Calculated properties

Q: What does r2SCAN meta-GGA give for hexagonal YAlO3 (P63/mmc)?
A: The volume per atom is 11.8 Å^3/atom.
Experimentally, YAlO3 (P63/mmc) has a volume of 12.34 Å³/atom (diffraction).

Q: What does optB86b-vdW give for SrMg4Sb2Te2 (P-3m1, trigonal)?
A: The volume per atom is 28.5 Å^3/atom.

Task: estimate the r2SCAN meta-GGA result for SrCaPb (Pnma, orthorhombic).
Answer: volume per atom 35.7 Å^3/atom
Experimentally, it has a volume of 35.84 Å³/atom (diffraction).

Task: estimate the r2SCAN meta-GGA result for Pb2DySbO6 (R-3).
Answer: volume per atom 14.4 Å^3/atom

Task: estimate the vdW-DF3-opt2 result for RbBiTeS (R3m, rhombohedral).
Answer: volume per atom 32.9 Å^3/atom

Task: estimate the HSE06 hybrid DFT result for lithium metatitanate (Li2TiO3) (Pmmn, orthorhombic).
Answer: volume per atom 8.6 Å^3/atom
In the lab, Li2TiO3 (C2/c) shows a volume of 8.86 Å³/atom (diffraction).

Task: estimate the r2SCAN meta-GGA result for CaAuSb (P63/mmc, hexagonal).
Answer: volume per atom 25.6 Å^3/atom
When it is measured, the volume is 23.85 Å³/atom (diffraction).

Task: estimate the r2SCAN+rVV10 result for NbSe2I2 (C2/m, monoclinic).
Answer: volume per atom 30.3 Å^3/atom

Q: What does DFT (PBEsol) give for Th3IrPt2Al3 (P-62m)?
A: The volume per atom is 20.6 Å^3/atom.

Q: What does DFT (PBEsol) give for hexagonal ZrRuAs?
A: The volume per atom is 16.1 Å^3/atom.

Q: What does r2SCAN meta-GGA give for Sr(HCO2)(OH) (P-1)?
A: The volume per atom is 13.5 Å^3/atom.

Task: estimate the r2SCAN+D4 result for SbBr2 (C2/m, monoclinic).
Answer: volume per atom 35.6 Å^3/atom

Task: estimate the r2SCAN meta-GGA result for LaYAg2 (P4/mmm, tetragonal).
Answer: volume per atom 25.6 Å^3/atom

Task: estimate the r2SCAN+rVV10 result for Bi2NbO4(AsO4) (I-4, tetragonal).
Answer: volume per atom 12.9 Å^3/atom

Q: What does r2SCAN meta-GGA give for LiRhAl2 (Fm-3m, cubic)?
A: The volume per atom is 13.4 Å^3/atom.
In experiments on it, the volume is 13.35 Å³/atom (diffraction).

Q: What does r2SCAN+D4 give for LiLu2CuSe4 (P21/m, monoclinic)?
A: The volume per atom is 22.7 Å^3/atom.